Simulation summary

HSE06 gives Ba5Ir2O9 (P321) an electronic permittivity of 4.71, a refractive index of 2.17, a birefringence of 0.387, a reflectance below the gap of 0.136 and an electronic polarisability of 35.0 Å³ per formula unit.
HSE06 gives BaMnO2Se (Cmcm) an electronic permittivity of 4.67, a refractive index of 2.16, a birefringence of 0.191, a reflectance below the gap of 0.135 and an electronic polarisability of 13.6 Å³ per formula unit.
r²SCAN and HSE06 predicts that O5SeV (C2/c) (remark: has imaginary modes) has an electronic permittivity of 4.55, a refractive index of 2.13, a birefringence of 0.639, a reflectance below the gap of 0.131, an electronic polarisability of 11.2 Å³ per formula unit and a highest polar longitudinal frequency of 975 cm-1.
HSE06 predicts that FeC6O2N6H8 (C2/m) has an electronic permittivity of 2.65, a refractive index of 1.63, a birefringence of 0.358, a reflectance below the gap of 0.057 and an electronic polarisability of 20.5 Å³ per formula unit.
HSE06 gives HfO4Zr (P-1) an electronic permittivity of 4.40, a refractive index of 2.10, a birefringence of 0.080, a reflectance below the gap of 0.126 and an electronic polarisability of 8.88 Å³ per formula unit.
r²SCAN and r²SCAN+rVV10 predicts that Cl2I2Ta (Immm) has an electronic permittivity of 5.27, an ionic permittivity of 2.14, a refractive index of 2.29, a birefringence of 0.493, a reflectance below the gap of 0.154 and an electronic polarisability of 21.1 Å³ per formula unit.
r²SCAN and HSE06 gives BiCaO6Ru (P-31c) an electronic permittivity of 5.79, an ionic permittivity of 11.1, a refractive index of 2.41, a birefringence of 0.752, a reflectance below the gap of 0.170 and an electronic polarisability of 18.1 Å³ per formula unit.
r²SCAN+U+rVV10 and HSE06 predicts that quadruple perovskite Bi2Cl12Cs4Mn has an electronic permittivity of 3.18, an ionic permittivity of 5.06, a refractive index of 1.78, a birefringence of 0.001, a reflectance below the gap of 0.079 and an electronic polarisability of 59.5 Å³ per formula unit.
HSE06 predicts that TiSnO3 (P21/m) has an electronic permittivity of 5.28, a refractive index of 2.30, a birefringence of 0.143, a reflectance below the gap of 0.155 and an electronic polarisability of 9.85 Å³ per formula unit.
r²SCAN and r²SCAN+rVV10 gives F2H4N2Sn (C2/m) an electronic permittivity of 2.76, an ionic permittivity of 3.37, a refractive index of 1.66, a birefringence of 0.178, a reflectance below the gap of 0.062 and an electronic polarisability of 7.30 Å³ per formula unit.
r²SCAN gives KHoW2O8 (C2/c) an electronic permittivity of 4.05, an ionic permittivity of 8.52, a refractive index of 2.01, a birefringence of 0.078, a reflectance below the gap of 0.113 and an electronic polarisability of 18.8 Å³ per formula unit.
HSE06 predicts that NaCl-type SeSr has an electronic permittivity of 4.67, a refractive index of 2.16, a birefringence of 0.000, a reflectance below the gap of 0.135 and an electronic polarisability of 7.99 Å³ per formula unit. As measured, it has an electronic permittivity of 4.9 (rock-salt) and a refractive index of 2.22 (at 589 nm).
r²SCAN predicts that OSr (P6_3/mmc) has an electronic permittivity of 3.56, an ionic permittivity of 11.8, a refractive index of 1.89, a birefringence of 0.013, a reflectance below the gap of 0.094 and an electronic polarisability of 3.76 Å³ per formula unit. In experiments on OSr (Fm-3m), the electronic permittivity is 3.46. In experiments on OSr (rock-salt, Fm-3m), the refractive index is 1.88 (at 535 nm).
r²SCAN predicts that B5F3O7Sr (Cmc2_1) has an electronic permittivity of 2.31, an ionic permittivity of 2.49, a refractive index of 1.52, a birefringence of 0.098, a reflectance below the gap of 0.043 and an electronic polarisability of 12.8 Å³ per formula unit.
r²SCAN+U and HSE06 predicts that NbO4V (Cmm2) has an electronic permittivity of 5.55, an ionic permittivity of 31.6, a refractive index of 2.36, a birefringence of 0.373, a reflectance below the gap of 0.163 and an electronic polarisability of 9.62 Å³ per formula unit.
r²SCAN gives BO3PSr3 (P6_3/mmc) an electronic permittivity of 4.39, an ionic permittivity of 7.48, a refractive index of 2.09, a birefringence of 0.085, a reflectance below the gap of 0.125 and an electronic polarisability of 19.3 Å³ per formula unit.
r²SCAN+U and HSE06 gives Ag2F6Mn (C2/m) (remark: has imaginary modes) an electronic permittivity of 3.20, an ionic permittivity of 3.33, a refractive index of 1.79, a birefringence of 0.039, a reflectance below the gap of 0.080 and an electronic polarisability of 12.3 Å³ per formula unit.
r²SCAN predicts that Cu2CdSiSe3S (Cm) has an electronic permittivity of 7.99, an ionic permittivity of 2.75, a refractive index of 2.83, a birefringence of 0.066, a reflectance below the gap of 0.228 and an electronic polarisability of 28.7 Å³ per formula unit.
r²SCAN predicts that BaO2Zn (Pnma) has an electronic permittivity of 3.96, an ionic permittivity of 9.92, a refractive index of 1.99, a birefringence of 0.076, a reflectance below the gap of 0.109 and an electronic polarisability of 7.73 Å³ per formula unit.
HSE06 gives CaNi4O8 (R-3m) an electronic permittivity of 6.06, a refractive index of 2.46, a birefringence of 1.074, a reflectance below the gap of 0.178 and an electronic polarisability of 23.2 Å³ per formula unit.
r²SCAN+U+rVV10 and HSE06 predicts that Tl2Ni(H2P2O7)2·2H2O (P-1) has an electronic permittivity of 2.69, an ionic permittivity of 5.27, a refractive index of 1.64, a birefringence of 0.027, a reflectance below the gap of 0.059 and an electronic polarisability of 30.1 Å³ per formula unit.
HSE06 gives N3Sr2Ta (C2/c) an electronic permittivity of 5.04, a refractive index of 2.25, a birefringence of 0.059, a reflectance below the gap of 0.147 and an electronic polarisability of 14.6 Å³ per formula unit.
HSE06 gives CaMgO6Si2 (C2/c) an electronic permittivity of 2.57, a refractive index of 1.60, a birefringence of 0.026, a reflectance below the gap of 0.054 and an electronic polarisability of 10.3 Å³ per formula unit. Experimentally, CaMgO6Si2 (C2/c) has a refractive index of 1.685 (diopside, at 589 nm, mean of highest and lowest indices) and a size of the birefringence of 0.029 (diopside, at 589 nm).
r²SCAN+U and HSE06 gives S8V9 (P1) an electronic permittivity of 13.9, an ionic permittivity of 6.23, a refractive index of 3.73, a birefringence of 1.723, a reflectance below the gap of 0.333 and an electronic polarisability of 58.1 Å³ per formula unit.